DFT results

Task: estimate the r2SCAN+rVV10 result for Pr₂OCl₃ in No. 12.
Answer: B0 40 GPa

Q: What does r2SCAN meta-GGA give for WAuCuTe₄ in No. 112?
A: The B0 is 23 GPa.

Q: What does r2SCAN meta-GGA give for K3NaTa4O12 in Im-3m?
A: The B0 is 210 GPa.

Q: What does r2SCAN+U give for V₂CaO₄ in No. 20?
A: The B0 is 183 GPa.

Q: What does r2SCAN meta-GGA give for SnGeTe2 in Cm?
A: The B0 is 30 GPa.

Task: estimate the r2SCAN meta-GGA result for PdBa₂ in No. 164.
Answer: B0 13 GPa

Q: What does r2SCAN+rVV10 give for gamma-In2Se3 in P61?
A: The B0 is 28 GPa.
When it is measured, the bulk modulus is 28.2 GPa (powder, synchrotron X-ray diffraction to 3 GPa).

Task: estimate the r2SCAN meta-GGA result for Al₂Fe₃B₂ in No. 65.
Answer: B0 174 GPa